DFT results

At the DFT (PBE) level, tetragonal Li₂MnCoAs₂ (P-4m2, #115) (+1.6% uniaxial strain parallel to [100]) (remark: doubtful) shows a net spin moment of 0.24 Bohr magnetons per atom.
According to hybrid DFT (HSE06), a nanosheet of Fe₂AsI has a net spin moment of 1.64 Bohr magnetons per atom.
According to PBE+U, ScFe2VO6 (Cmc21) has a net spin moment of 0.00 Bohr magnetons per atom.
At the DFT (r2SCAN) level, tetragonal FePd₂PtNi₄ (P4mm, #99) shows a net spin moment of 0.89 Bohr magnetons per atom.
At the DFT (PBEsol) level, MnFe3N (P4/mmm) (+4.5% shear strain between [001] and [110]) shows a net spin moment of 1.66 Bohr magnetons per atom.
According to DFT (PBEsol), NbTi3O8 (R-3m) (at 2.5 GPa) has a net spin moment of 0.08 Bohr magnetons per atom.
According to HSEsol, tetragonal Ba₂FeNbO₆ (P4/mmm, #123) (remark: not the ground state) has a net spin moment of 0.50 Bohr magnetons per atom.
At the DFT (PBEsol) level, cubic FePb₂TaO₆ (Fm-3m, #225) (biaxially strained by -2% in the (111) plane) (remark: doubtful) shows a net spin moment of 0.48 Bohr magnetons per atom.
According to DFT (PBE), a nanosheet of SbVSe₄ has a net spin moment of 0.12 Bohr magnetons per atom.
According to DFT (r2SCAN), a sheet of CrOCl has a net spin moment of 1.00 Bohr magnetons per atom.
At the vdW-DF-C09 level, CrTaO4 (I41md) (+2.4% biaxial strain in the (110) plane, other dimensions held) shows a net spin moment of 0.50 Bohr magnetons per atom.
According to DFT (PBEsol), Cr2AlSbSe6 (R3) has a net spin moment of 0.60 Bohr magnetons per atom.
At the vdW-DF-cx level, trigonal VSbCl (P3m1, #156) (lattice fixed to that of TaSbCl) shows a net spin moment of 0.31 Bohr magnetons per atom.
In the lab, unstrained LiFePO4 (orthorhombic olivine, Pnma) shows a saturation moment per atom of 0.6286 μB (single crystal, in a saturating field, 5 K, pulsed-field magnetization). At the DFT (PBEsol) level, LiFePO4 (Pnma) (+0.5% uniaxial strain along [100]) (remark: not the ground state) shows a net spin moment of 0.57 Bohr magnetons per atom.
At the revPBE level, cubic ZnMn₂Te₄ (Fd-3m, #227) shows a net spin moment of 1.13 Bohr magnetons per atom.
At the PBE+U level, orthorhombic RbFeGeO₄ (Pnma, #62) shows a net spin moment of 0.00 Bohr magnetons per atom.
As measured, unstrained Fe5Si3 (D8_8 (Mn5Si3 type), P63/mcm) has a saturation moment per atom of 0.606 μB (0 K). At the DFT (PBEsol) level, hexagonal Fe₅Si₃ (P6₃/mcm, #193) (biaxially strained by -2.4% in the (0001) plane) shows a net spin moment of 0.81 Bohr magnetons per atom.
At the WC level, MnFeCo6 (P4/mmm) shows a net spin moment of 1.64 Bohr magnetons per atom.
According to MS2, rhombohedral CoCu (R-3m, #166) (under uniaxial strain of +1.5% in the [11-20] direction, other dimensions fixed) has a net spin moment of 0.88 Bohr magnetons per atom.
At the revPBE level, β-Ti shows a net spin moment of 0.00 Bohr magnetons per atom.
At the DFT (r2SCAN) level, orthorhombic CrFePtNi (Pmm2, #25) ((100) biaxial strain, ε∥ = +1.5%, ε⊥ = 0) shows a net spin moment of 0.03 Bohr magnetons per atom.
According to hybrid DFT (HSE06), La2RuAlO6 (Fm-3m) has a net spin moment of 0.10 Bohr magnetons per atom.
At the DFT (PBE) level, RhCo (R-3m) (+3% biaxial strain in the (0001) plane, other dimensions held) shows a net spin moment of 1.26 Bohr magnetons per atom.
According to hybrid DFT (HSE06), monoclinic H₄MnO₂BrCl (Cm, #8) has a net spin moment of 0.56 Bohr magnetons per atom.